Calculated properties

- Mn2Pd3Al (space group P2/m): r2SCAN + spin-orbit coupling μ_orb of Mn (spins ∥ [4 0 1̄]) 0.011 μ_B, orbital moment μ_L of Mn for b-axis magnetisation 0.012 μ_B
- Ga1 Ir1 La2 (space group P2₁/m), 193Ir nuclear gamma resonance (NGR) spectrum: r2SCAN QS(Ir) -5.38 mm/s, EFG tensor eigenvalue V_zz for Ir -32.8 ×10²¹ V/m², Ir-site field-gradient asymmetry parameter 0.63
- Bi2Sb2Te3Se3 (space group R3m), electrons: HSE06 + spin-orbit coupling 900 K Seebeck coefficient when doped to 1e+18 carriers per cubic centimeter 25 μV/K, 900 K Seebeck coefficient when doped to 1e+19 carriers per cubic centimeter -12 μV/K
- Au1 Nb1 Pd14 (space group P4/mmm): r2SCAN EFG tensor eigenvalue V_zz for Au 3.26 ×10²¹ V/m², Au-site field-gradient asymmetry parameter 0.00
- rubidium tetraperoxotantalate (space group I4̄2m), temperature: 300 K: r2SCAN anharmonic phonon linewidth as a percentage of phonon frequency (weighted by heat capacity) 5.7
- Cu3 Ge1 Rh4 (space group I4/mmm): r2SCAN + spin-orbit coupling MCA constant -0.058 MJ/m³, E_MCA -0.0094 meV per magnetic atom
- Cs2 H6 Mn1 Rb1 (space group I4/mmm): r2SCAN mean energy of the filled hydrogen 1s states measured from the Fermi level -3.89 eV
- Bi2Ge2Te5 (space group R3m), electrons: r2SCAN + spin-orbit coupling (remark: The undoped crystal's own electrons and holes change the coefficient by 10 μV/K or more up to 10²⁰ per cm³ at 300 K, up to 10²⁰ at 600 K and up to 10²¹ at 900 K, and the second set's often at heavier doping and lower temperature too. Those values, of which some even have their sign reversed, hang on the overlap, and on giving electrons and holes the same relaxation time. r2SCAN can close a real gap. HSE06 gives these bands no gap) (PF/τ)_max (300 K) 12 ×10¹⁰ W/(m K² s), (PF/τ)_max (600 K) 26 ×10¹⁰ W/(m K² s), (PF/τ)_max (900 K) 30 ×10¹⁰ W/(m K² s)
- Ag1 Sn2 Sr8 (space group C2/m): r2SCAN mean atoms-in-molecules (AIM) basin volume for Sr 29.7 Å³, mean atoms-in-molecules (AIM) basin volume for Ag 71.8 Å³, mean atoms-in-molecules (AIM) basin volume for Sn 67.3 Å³
- Li8 N2 Te1 (space group I4₁md), substitutional vanadium impurity at the Li site, 8b site (0, 0.15, 0.18), under growth conditions most favorable to the defect: r2SCAN with HSE06 band edges energy of formation for net charge +4 with the electron chemical potential at the VBM -1.14 eV, energy of formation for net charge +3 with the electron chemical potential at the VBM -0.45 eV, energy of formation for net charge +2 with the electron chemical potential at the VBM 0.82 eV
- Au1 Pd5 Zn6 (space group Cmmm), 197Au nuclear gamma resonance (NGR) spectrum: r2SCAN QS(Au) 1.61 mm/s, EFG tensor eigenvalue V_zz for Au 15.2 ×10²¹ V/m², Au-site field-gradient asymmetry parameter 0.01
- Ge2 N2 Sr3 (space group P2₁/m): HSE06 + spin-orbit coupling Seebeck coefficient S of the undoped material at 600 K -6 μV/K, Seebeck coefficient S of the undoped material at 900 K -9 μV/K
- glassy SrTiO₃, interstitial Al, site average: r2SCAN (remark: the same calculation in HSE06 failed its lab check; a learned potential made the glass) triple donor level (3+/2+) above E_v 2.84 eV, double donor level (2+/+) above E_v 3.12 eV, transition level (3+/+) above E_v 2.98 eV
- Cl8 Mn2 Na1 Tl3 (space group P3̄m1): r2SCAN + spin-orbit coupling MCA constant 0.0063 MJ/m³, E_MCA 0.0078 meV per magnetic atom
- Ca2 Ge4 Pd3 Pt1 (space group P4̄m2): r2SCAN EFG tensor eigenvalue V_zz for Pt 3.64 ×10²¹ V/m², Pt-site field-gradient asymmetry parameter 0.00
- Ba1 Ir1 O5 Zn1 (space group C2/c), 193Ir nuclear gamma resonance (NGR) spectrum: r2SCAN QS(Ir) 2.06 mm/s, EFG tensor eigenvalue V_zz for Ir 11.9 ×10²¹ V/m², Ir-site field-gradient asymmetry parameter 0.90
- O9 Se2 V2 (space group P2₁/c), substitutional W impurity at the vanadium site, 4e (0.04, 0.17, 0.43), under optimal growth conditions for forming this defect: r2SCAN+rVV10 with HSE06 band edges (remark: further charges may be stable) formation energy ΔE_f with the Fermi level at the center of the bandgap -0.24 eV
- ordered ZnSe₀.₈S₀.₂ (space group P3m1), hole-type charge carriers: r2SCAN + spin-orbit coupling largest ratio of power factor to scattering time at 300 K with a thermopower of at least 100 μV/K in magnitude 2.6 ×10¹⁰ W/(m K² s), largest ratio of power factor to scattering time at 600 K with a thermopower of at least 100 μV/K in magnitude 12 ×10¹⁰ W/(m K² s)
- inverse spinel copper(II) ferrite (space group Imma): r2SCAN+U spontaneous magnetization 0.16 T [measured: CuFe2O4 (I41/amd): saturation magnetisation = 0.17 T (298 K, slow-cooled)]
- yttrium orthovanadate (space group Cmcm), substitutional Si impurity at the vanadium site, at the chemical potential limit most favorable to the defect: r2SCAN with HSE06 band edges (remark: further charges may be stable) energy of formation for net charge 0 with the electron chemical potential at the VBM 2.44 eV, energy of formation for net charge -1 with the electron chemical potential at the VBM 3.65 eV
- Sb2OTe2 (space group C2/m), Te vacancy, site 4i at 0.35 0 0.41: DD-RSH-CAM (remark: further charges may be stable) double donor level (2+/+) above E_v 0.16 eV, double donor level (2+/+) below E_c 0.19 eV
- amorphous Sb21Se69S10: r2SCAN+rVV10 mean coordination number 2.255
- PdTcI6 (space group C2/m): r2SCAN + spin-orbit coupling orbital moment μ_L of Tc for b-axis magnetisation 0.170 μ_B, μ_orb of Tc (spins ∥ [0.97 0 1]) 0.125 μ_B
- glassy Y₂O₃, interstitial Ni, site average: r2SCAN (remark: the same calculation in HSE06 failed its lab check; a learned potential made the glass) transition level (4+/3+) above E_v -0.14 eV, transition level (4+/2+) above E_v 0.14 eV
- Ag3 F6 Na1 (space group Amm2): r2SCAN shifted to the HSE06 gap RI at 589 nm 1.33
- trititanic acid (space group C2/m), r2SCAN+rVV10 optimized structure: G₀W₀@r2SCAN theoretical smallest direct gap 5.06 eV [measured: Ti3O5(OH)2 (layered trititanate, C2/m): band gap = 3.65 eV (nanostructure, UV-vis diffuse reflectance)]
- CmAuAl₄Ge₂ (space group R3̄m): r2SCAN EFG tensor eigenvalue V_zz for Au 6.59 ×10²¹ V/m², Au-site field-gradient asymmetry parameter 0.00, modulus of the gold nuclear quadrupole coupling e²Qq/h 87.2 MHz, highest Au NQR frequency 43.6 MHz
- Ac2IrHg (space group R-3m): r2SCAN EFG tensor eigenvalue V_zz for Ac 1.67 ×10²¹ V/m², EFG tensor eigenvalue V_zz for Ir -8.32 ×10²¹ V/m², Ir-site field-gradient asymmetry parameter 0.00, modulus of the iridium nuclear quadrupole coupling e²Qq/h 164 MHz, highest Ir NQR frequency 82.1 MHz
- lithium hafnate (space group C2/c), substitutional Al impurity at the Hf site, at the chemical potential limit most favorable to the defect: r2SCAN with HSE06 band edges energy of formation for net charge 0 with the electron chemical potential at the VBM 1.47 eV, energy of formation for net charge -1 with the electron chemical potential at the VBM 2.92 eV
- Pb5Zr4TiO15 (space group Cm), Nb on Ti's site, in the growth that favours it most: r2SCAN with HSE06 band edges (remark: further charges may be stable) formation energy ΔE_f with the Fermi level at the center of the bandgap -0.37 eV
- Pt2 Rh1 Zn5 (space group I4/mmm): r2SCAN EFG tensor eigenvalue V_zz for Pt 19.7 ×10²¹ V/m², Pt-site field-gradient asymmetry parameter 0.00
- Cr2 Fe1 K1 O8 (space group C2/m): r2SCAN + spin-orbit coupling μ_orb of Fe (spins ∥ [0.97 0 1]) 0.014 μ_B, orbital moment μ_L of Fe for b-axis magnetisation 0.013 μ_B